Calculated properties

With HSE06, we obtain for InGaBP3 in P3m1 (+1% biaxial strain in the (0001) plane, other dimensions held) a computed smallest direct gap of 0.849 eV, an energy relative to the unstrained cell of 2.272 meV/atom and a mean in-plane stress, positive in tension of 1.939 GPa.
Calculations on SrGa2Ge2O8 in P-3 with r2SCAN yield an energy of formation of -2.18 eV per atom.
With PBEsol, we obtain for VCo3Al2 in P4/mmm (-2.4% uniaxial strain along [001]) a volume of 11.4 Å³ per atom.
With MN12-SX, we obtain for Rb3TaS2Se2 in Fmm2 a computed smallest direct gap of 3.053 eV.
Calculations on La3As2Bi in P-3m1 with PBEsol (remark: without LO-TO splitting) yield a top optical phonon of 171 cm⁻¹.
Calculations on GaAl3As4 in P3m1 with HSE06 yield a computed band gap of 1.98 eV. Experimentally, Ga0.25Al0.75As (alloy, F-43m) has a band gap of 2.0 eV (300 K, indirect, Schottky barrier photoresponse).
Calculations on NaAsCO in R-3 with r2SCAN (remark: doubtful: two programs disagree under PBEsol) yield a volume of 18.3 Å³ per atom.
With r²SCAN+D3(BJ), we obtain for Tl3Ga3S3Te2Se in P31m a volume of 27.8 Å³ per atom.
With HSE06, we obtain for AuIrSe2 in R-3m an energy of formation of -0.39 eV per atom.
Calculations on litharge (lead(II) oxide) (+1.6% uniaxial strain along [100], other dimensions held) with HSE06 yield a computed smallest direct gap of 3.188 eV. In experiments on unstrained PbO (P4/nmm), the smallest direct gap is 2.84 eV (300 K, optical absorption).
With r2SCAN, we obtain for Na3InP2 in Ibam (-3% biaxial strain in the (001) plane, other dimensions held) an energy relative to the unstrained cell of 7.800 meV/atom and a mean in-plane stress, positive in tension of -1.746 GPa.
With WC, we obtain for LiYAuGa in F-43m a volume of 19.0 Å³ per atom.